DFT results

monoclinic CsLi$_2$Au$_3$Br$_6$ (C2/m) / B1WC / calculated bandgap energy: 3.75 eV
TaNi5 (F-43m) / r²SCAN+rVV10 / E$_{form}$: -0.21 eV per atom
hexagonal YN (yttrium(III) nitride) (P6$_3$/mmc), +4.5% shear strain between [1-100] and [11-20] / GGA-PBEsol (remark: doubtful) / average high-frequency dielectric constant: 7.661 / n$_{avg}$ (long-wavelength limit, mean over directions): 2.768
hexagonal CaAu$_2$Al (P6$_3$/mmc) / HSE / E$_{form}$: -0.65 eV per atom
tetragonal Mg$_3$BN$_3$ (magnesium boronitride) (P4/mmm), +2% uniaxial strain along [001], other dimensions held / r²SCAN / avg. NN distance r$_{NN}$: 1.767 angstrom / shortest B–X distance (X in the first shell): 1.345 angstrom / longest B–neighbour distance in the first coordination sphere: 1.345 angstrom
monoclinic MgNi$_2$O$_3$ (C2/m) / PBEsol+SOC / magnetic moment per atom: 0.00 μB/atom
monoclinic B$_3$AlN$_2$As$_2$ (Cm) / GGA-PBEsol / mass per unit volume: 4.523 g/cm3 / avg. NN distance r$_{NN}$: 1.728 angstrom / unit-cell parameter a: 11.56 angstrom / lattice parameter b: 3.116 angstrom / unit-cell edge length c: 5.404 angstrom / lattice angle β of the conventional cell: 116.5 degrees
tetragonal ScPtAu (I4mm) / PET-OMat-S (machine-learned potential) / E$_{form}$: -0.93 eV per atom
TiIr (Cmcm) / GGA-PBEsol / θ$_D$ from the mean sound velocity: 345.6 K
monoclinic Sc$_2$YN$_3$ (P2$_1$/m) / r²SCAN+rVV10 / calculated E$_g$ (direct): 0.402 eV
powellite (calcium molybdenum oxide) / r²SCAN / static relative permittivity: 10.9; vs experiment: static permittivity = 9.5 (ceramic, microwave frequency, sintered with Y2O3-Li2O aid)
fergusonite LaNbO4 (C2/c) / r²SCAN / mass per unit volume: 5.853 g/cm3 / avg. NN distance r$_{NN}$: 1.973 angstrom / unit-cell parameter a: 7.399 angstrom / lattice parameter b: 11.56 angstrom / unit-cell edge length c: 5.240 angstrom / lattice angle β of the conventional cell: 131.5 degrees; vs experiment: density = 5.906 g/cm³ (monoclinic, powder, X-ray density, XRD unit cell), a = 7.358, b = 11.538, c = 5.213 Å (single crystal, single-crystal X-ray diffraction, on the paper's own axes)
rhombohedral GdGaO$_3$ (gadolinium orthogallate) (R$\bar{3}$c) / PBEsol+SOC / largest single-site spin moment (m$_{max}$): 6.746 Bohr magnetons / maximum absolute m$_{orb}$ over all atomic sites: 0.016 Bohr magnetons
rhombohedral Sn$_3$GeSi (R3m), +3.6% shear strain between [1-100] and [0001] / r²SCAN+rVV10 / calculated bandgap energy: 0.00 eV
rhombohedral TeO$_3$ (tellurium(VI) oxide) (R$\bar{3}$c) / GGA-PBEsol / volume: 11.7 Å^3/atom; vs experiment: volume = 11.35 Å³/atom (diffraction)
HfHgS2 (P3m1) / WC (remark: doubtful: the gap is so narrow that the bands may be inverted) / harmonic average of the effective mass of holes over crystal directions: 0.712 mₑ
LaLuCu2O2Se2 (P4mm), +2% biaxial strain in the (100) plane, other dimensions held / r²SCAN / calculated bandgap energy: 1.25 eV
rhombohedral Zr$_3$O (R$\bar{3}$c) / LDA / electronic density of states near the Fermi level (within about 0.2 eV): 0.449 states/eV per atom
elpasolite cesium lithium yttrium bromide / PET-MAD-S 1.6+D3(BJ) (machine-learned potential) / volume: 33.0 Å^3/atom
Ga3BN4 (P-43m) / PET-OMAD-S (machine-learned potential) / E$_{form}$: -0.61 eV per atom
InGa2 (R-3m) / HSE / calculated bandgap energy: 0.00 eV
WMo3S8 (P-6m2), +1.12% shear strain between [1-100] and [0001] / r²SCAN+D3(BJ) / min. optical phonon freq. at Γ (imag. as negative): 19.20 1/cm
cubic Ag$_7$Cu (Fm$\bar{3}$m) / r²SCAN / ρ(300 K): 2.4 μΩ-cm
tetragonal Al$_7$P$_2$As$_2$Sb$_3$ (I$\bar{4}$m2) / evGW@r²SCAN / calculated E$_g$ (direct): 1.685 eV
rhombohedral Sr$_2$LaTaO$_6$ (R$\bar{3}$) / GGA-PBEsol / elastic constant C$_{44}$: 39.96 GPa / highest Gamma-point phonon wavenumber of the calculated cell: 764.7 1/cm / Poisson's ratio (Hill): 0.330 / longitudinal wave speed c$_L$ in a polycrystal: 5.425 km s⁻¹ / polycrystalline transverse sound velocity: 2.731 km s⁻¹ / θ$_D$ from the mean sound velocity: 369.6 K
orthorhombic SnSi$_3$ (Imm2), +1.6% uniaxial strain along [001] / GGA-PBEsol / min. optical phonon freq. at Γ (imag. as negative): 41.79 1/cm
cubic LiTiRhPb (F$\bar{4}$3m), at 2.5 GPa / r²SCAN / static relative permittivity: 33.7
rhombohedral Ba$_2$Pt$_3$ (R$\bar{3}$m) / MACE-MPA-0 (machine-learned potential) / E$_{form}$: -0.63 eV per atom
Hg3PbS4 (P-43m) / r²SCAN / effective mass of electrons: 0.48 mₑ
rhombohedral Ti$_2$NSb (R3m) / MACE-MPA-0 (machine-learned potential) / E$_{form}$: -1.06 eV per atom
BiLuO3 (R3c) / HSE / calculated E$_g$ (direct): 4.446 eV
rhombohedral Sc$_2$SeO (R$\bar{3}$m) / MACE-MPA-0 (machine-learned potential) (remark: without LO-TO splitting) / maximum zone-center phonon frequency (no LO-TO splitting): 259 1/cm